Simulation summary

compound; symmetry; case; functional; remark; calculated E_gap [eV]; lab value
monoclinic KO3Cl; P21/m; -; HSE06@PBE; -; 7.19; band gap = 8.0 eV (reflection and photoemission yield spectra)
La2ScInO6; P21/c; -; PBE0; -; 5.75; -
monoclinic LiPS₃; #12; -; GGA-PBE; -; 1.74; -
monoclinic indium arsenide (InAs); #12; keeping the InSb lattice; r²SCAN; -; 0.00; unstrained InAs (zincblende, F-43m): band gap = 0.35 eV (300 K)
monoclinic gallium aluminum nitride (Ga₂AlN₃); #9; (001)-plane biaxial strain: -2%; PBE0@PBE; -; 4.42; Ga2AlN3 (alloy, P63mc): band gap = 4.09 eV (film, photoluminescence peak)
Ba2LaTaO6; R-3; -1.5% uniaxial strain along [0001]; HSE06@PBE; -; 5.28; -
rhombohedral potassium lithium niobium oxide (KLiNb₂O₆); #160; +1.6% biaxial strain parallel to (0001), zero out-of-plane strain; HSE06@PBE; -; 3.88; -
marcasite-type RuTe2; Pnnm; +1.2% uniaxial strain along [100]; HSE06@PBE; -; 0.85; unstrained RuTe2 (phase not stated): band gap = 0.25 eV
PbMgSeTe; P3m1; at 1.5 GPa; GW (G0W0@PBE); -; 1.25; -
IrHf2NbO8; Cmm2; -; PBE0@PBE; -; 2.86; -
BaTiO3; Pm-3m; on the lattice of SrTiO3; HSE; -; 3.18; unstrained BaTiO3 (Pm-3m): band gap = 3.41 eV (thermal gap from high-temperature equilibrium conductivity (above 600 C), conductivity minimum vs PO2)
orthorhombic cobalt manganese arsenide (CoMnAs₂); #31; under 8 GPa pressure; GGA-PBE; -; 0.00; -
tetragonal strontium cobalt phosphide (SrCo₂P₂); #139; +1.6% strain along [001], no Poisson relaxation; GGA-PBE; -; 0.00; -
rhombohedral silver iodide (Ag₂I₃); #167; under 3 GPa pressure; LDA; doubtful: it relaxed to a cell whose proportions differ from the given one's by over 8%; 0.00; -
MgTi2O4; Fd-3m; +1% biaxial strain in the (001) plane; r²SCAN; -; 0.00; -
CoNiGeSi; Pmn21; +2.4% uniaxial strain along [010], other dimensions held; LDA; -; 0.00; -
trigonal Ge₅Si₇; #156; -2% axial strain in the [11̄00] direction; GFN1-xTB (tight binding); -; 0.00; -
vacancy-ordered double perovskite Rb₂SnBr₆; #225; under 4 GPa pressure; HSE06@PBE; -; 1.75; -
AlBNP; P-6m2; +2% uniaxial strain along [11-20], other dimensions held; GGA-PBE; doubtful: the gap is so narrow that the bands may be crossed or inverted; 0.14; -
2H-SiC; P63mc; +1% biaxial strain in the (0001) plane; GFN1-xTB (tight binding); -; 2.79; unstrained SiC (2H, P63mc): band gap = 3.3 eV (298 K, indirect, approximate)
rhombohedral barium bismuth tantalum oxide (Ba₂BiTaO₆); #148; -; HSE06@PBE; -; 3.69; Ba2BiTaO6 (R-3): band gap = 3.2 eV (film, 40 nm, optical absorption)
orthorhombic lead zirconium titanium oxide (Pb₂ZrTiO₆); #25; -; GGA-PBE; -; 2.33; -
1T-HfS₂; #164; +1% axial strain in the [112̄0] direction; GW (G0W0@PBE); -; 1.81; unstrained HfS2 (1T, CdI2-type, P-3m1): band gap = 1.99 eV (300 K, optical absorption)
CdBiSbTe₄; -; two-dimensional crystal, keeping the MnBiSbTe₄ lattice; LDA; -; 0.44; -